Q: What does r2SCAN+SOC give for a neutral indium vacancy (V(In)) (4-fold site) in In3Au3PdSn2 [P3m1] (36-site supercell, all Δμ = 0 relative to the elemental phases) (remark: doubtful: it includes the strain energy of another functional's geometry)?
A: The formation energy is 0.81 eV.

Q: What does DFT-HSE06 give for Au3CuIn(100) [Pmmn] (8.3-Å-thick slab) (remark: doubtful)?
A: The density of states within about 0.2 eV of the Fermi level is 0.271 states/eV per atom.

Task: estimate the SevenNet-l3i5 (machine-learned potential) result for Ni2Fe2CoPd2 [Pm].
Answer: formation energy 0.07 eV/atom

Task: estimate the DFT-PBEsol result for Se substituting for S (next to 2 Nb and 1 Ta) in a sheet of HfTaNb2S8 (1 in 24).
Answer: density of states within about 0.4 eV of the Fermi level 0.363 states/eV per atom

Measurements on undoped BP (F-43m) find a band gap of 2.1 eV.
Q: What does DFT-HSE06 give for substitutional bromine on the phosphorus site (Br(P)) in wurtzite BP (12.5% Br-doped) (remark: doubtful: the cells may differ in a second way, such as a distortion that only some of them made, so their differences needn't come from the stated change)?
A: The calculated widest gap near the Fermi level is 2.417 eV and the calculated gap between filled and empty levels is 2.417 eV.

Q: What does DFT-PBEsol give for TlSbO4(100) [Cmmm] (3.4-Å-thick slab)?
A: The work function is 6.22 eV.

Q: What does MACE-MPA-0 (machine-learned potential) give for a neutral sodium vacancy (V(Na)) (site 2 of 3) in Na5PuO6 [C2/m] (36-site supercell, all Δμ = 0 relative to the elemental phases)?
A: The formation energy is 2.81 eV.

Q: What does DFT-r2SCAN give for Mg2ZrO4(010) [C2/m] (6.6-Å-thick slab)?
A: The ionization energy is 5.46 eV.

Task: estimate the DFT-HSE06 result for MgPb4S2Se3 [R3m].
Answer: lattice constant a 4.193 Å, lattice constant c 52.03 Å, density 7.258 g/cm³, mean distance to the nearest neighbour 2.932 Å and shortest distance between two atoms 2.737 Å

Q: What does DFT-HSE06 give for CrFeSi(110) [F-43m] (16.8-Å-thick slab) (remark: doubtful)?
A: The work function is 4.44 eV.

Q: What does HSE06+D3(BJ) give for GeC [P2/m]?
A: The calculated band gap is 0.39 eV.

Task: estimate the DFT-r2SCAN result for substitutional sodium on the indium site (Na(In)) (11-fold site) in Ni2In3 [P-3m1] (1/27 substitution).
Answer: mean distance from the doped site to its 11 nearest neighbours 2.926 Å and change in volume per atom 0.206 %

Q: What does DFT-HSE06 give for La6ZnGa5 [Immm] (remark: doubtful: it includes the strain energy of another functional's geometry)?
A: The formation energy is -0.59 eV/atom.

Q: What does DFT-r2SCAN give for Mg5Al9 [R-3m]?
A: The lattice constant a is 5.358 Å and the lattice constant c is 32.15 Å.

Q: What does DFT-r2SCAN give for CaIr2O6(10-11) [P-31m] (9.9-Å-thick slab) (remark: doubtful)?
A: The surface energy is 0.90 J/m2.

Task: estimate the PET-OMat-S (machine-learned potential) result for Au12Ge [Im-3].
Answer: shear modulus (Hill average) 15.07 GPa, Young's modulus (Hill average) 43.43 GPa, elastic constant C11 162.9 GPa, elastic constant C12 100.8 GPa, elastic constant C44 8.87 GPa and Poisson's ratio (Hill average) 0.440

Task: estimate the rev-vdW-DF2 result for substitutional arsenic on the rhodium site (As(Rh)) in A15 Nb3Rh (1/8 substitution).
Answer: density of states within about 0.4 eV of the Fermi level 0.899 states/eV per atom

Task: estimate the DFT-r2SCAN result for FePt4Pd [P4/mmm] (remark: doubtful).
Answer: lowest optical phonon at the zone centre (negative if imaginary) 52.14 cm⁻¹

Q: What does DFT-HSE06 give for Li substituting for Ag in BaSr2Ag6 [P6/mmm] (1 in 18) (remark: doubtful: it includes the strain energy of another functional's geometry)?
A: The substitution energy is 0.22 eV.

Task: estimate the DFT-PBEsol result for NbCuTe2(001) [P2_1/m] (20.6-Å-thick slab).
Answer: work function 4.16 eV

Q: What does DFT (LDA) give for TiAg2Al [P4/mmm]?
A: The net magnetic moment is 0.17 μB/atom.

Q: What does SevenNet-l3i5 (machine-learned potential) give for a neutral hydrogen vacancy (V(H)) (site 3 of 3) in BaH4O3 [Pmc2_1] (32-site supercell, all Δμ = 0 relative to the elemental phases)?
A: The formation energy is 2.88 eV.

Q: What does DFT-r2SCAN give for the (100) surface of Nb2MoGa2 [P4/mbm] (13.5 Å film)?
A: The density of states within about 0.2 eV of the Fermi level is 0.589 states/eV per atom.

Task: estimate the DFT-r2SCAN result for substitutional manganese on the ruthenium site (Mn(Ru)) in WRu12 [Im-3] (1/24 substitution).
Answer: substitution energy -0.32 eV

Q: What does MS1 give for MgHfIr2(110) [Fm-3m] (4.5-Å-thick slab) (remark: doubtful: it includes the strain energy of another functional's geometry)?
A: The surface energy is 2.08 J/m2.

Q: What does DFT-HSE06 give for TaIr(100) [I4_1/amd] (9.7-Å-thick slab)?
A: The work function is 4.52 eV.

Task: estimate the DFT-HSE06 result for the (100) surface of MnNiCu2 [I-4m2] (3.6 Å film) (remark: doubtful).
Answer: spin polarisation near the Fermi level -6.96 %

Task: estimate the rev-vdW-DF2 result for a 2D sheet of PtTa2S6 [C2/m] (1 monolayer).
Answer: work function 5.58 eV

Q: What does SCAN+rVV10 give for Sc3Ag3TeSe5 [P31m]?
A: The formation energy is -1.17 eV/atom.

Task: estimate the MACE-MPA-0+D3(BJ) (machine-learned potential) result for substitutional platinum on the arsenic site (Pt(As)) (6-fold site) in alpha-As2Te3 [C2/m] (1/12 substitution).
Answer: substitution energy -0.76 eV

Q: What does PBEsol+DMFT give for substitutional carbon on the boron site (C(B)) in LuFe4B [P6/mmm] (1/6 substitution)?
A: The largest lasting moment of a d shell in the paramagnet is 1.562 μB and the largest instantaneous moment of a d shell is 2.245 μB.

Task: estimate the HISS result for the (11-20) surface of Ca2MgS3 [P-3m1] (9.7 Å film) (remark: doubtful: it includes the strain energy of another functional's geometry).
Answer: surface energy 0.97 J/m2